First-principles data

spinel MgV$_2$O$_4$ | LDA+SOC (remark: not the ground state) | mean density of states in a window of roughly ±0.4 eV centred on E$_F$ 0.705 states/eV per atom | highest spin magnetic moment among all atomic sites 1.412 μB | largest single-atom μ$_{orb}$ (magnitude) 0.034 μB; vs experimental value: ordered moment = 0.47 μB (for V, the component along c, at a low temperature, by neutron diffraction, on a single crystal)
Ca2SiTe4 (Imma), Imma order with 62% unlike pairs | DFT (PBEsol) | mean density of states in a window of roughly ±0.4 eV centred on E$_F$ 0.301 states/eV per atom | energy difference ΔE with respect to the Cmmm ordered configuration 154.9 meV per atom
Ti$_6$W$_5$Al (Immm, No. 71) | DFT (PBEsol) | mean density of states in a window of roughly ±0.4 eV centred on E$_F$ 1.115 states/eV per atom
BaFePdP$_2$ (F222, No. 22), on the lattice of BaFeNiP2 | DFT (PBEsol) | mean density of states in a window of roughly ±0.4 eV centred on E$_F$ 0.743 states/eV per atom | Poisson's ratio (Hill) 0.280 | longitudinal wave velocity of the polycrystalline aggregate 5.347 km/s | polycrystalline transverse sound velocity 2.957 km/s | θ$_D$^el 377.9 K
Li3MgW2Pd18 (I4mm) | DFT (PBEsol) | mean density of states in a window of roughly ±0.4 eV centred on E$_F$ 0.797 states/eV per atom
Ga5B2N5P2 (R3m), on the lattice of Al5B2N5P2 | r2SCAN+rVV10 | mean density of states in a window of roughly ±0.4 eV centred on E$_F$ 0.216 states/eV per atom
Pu$_2$InSi (P4/mmm, No. 123) | PBEsol+SOC (remark: not the ground state) | mean density of states in a window of roughly ±0.4 eV centred on E$_F$ 2.139 states/eV per atom | highest spin magnetic moment among all atomic sites 4.907 μB | largest single-atom μ$_{orb}$ (magnitude) 1.999 μB
palladium bromide (Pa$\bar{3}$, No. 205) | r2SCAN meta-GGA | mean density of states in a window of roughly ±0.4 eV centred on E$_F$ 0.636 states/eV per atom | c$_{11}$ 48.18 GPa | c$_{12}$ 77.91 GPa | c$_{44}$ 10.82 GPa
FeRh2In (P4/mmm), P4/mmm order with 67% unlike pairs | DFT (PBEsol) | mean density of states in a window of roughly ±0.4 eV centred on E$_F$ 0.796 states/eV per atom | spin polarization P close to the Fermi level -62.59 % | highest spin magnetic moment among all atomic sites 3.192 μB | magnetocrystalline anisotropy energy (positive for an easy axis) -0.095 meV per atom | volumetric magnetocrystalline anisotropy K$_{mc}$ (positive for easy axis, negative for easy plane) -1.042 MJ/m³ | element-resolved orbital moment for the most magnetic element 0.096 μB
InSb$_4$Te$_7$ (P$\bar{3}$m1, No. 164) | OFR2 | mean density of states in a window of roughly ±0.4 eV centred on E$_F$ 0.248 states/eV per atom
Sc6P4SeS (C2) | vdW-DF3-opt1 | mean density of states in a window of roughly ±0.4 eV centred on E$_F$ 0.318 states/eV per atom
Zr$_2$Cr$_2$AlC$_3$ (P6$_3$/mmc, No. 194) | DFT (PBEsol) | mean density of states in a window of roughly ±0.4 eV centred on E$_F$ 0.505 states/eV per atom | spin polarization P close to the Fermi level 34.28 % | highest spin magnetic moment among all atomic sites 1.668 μB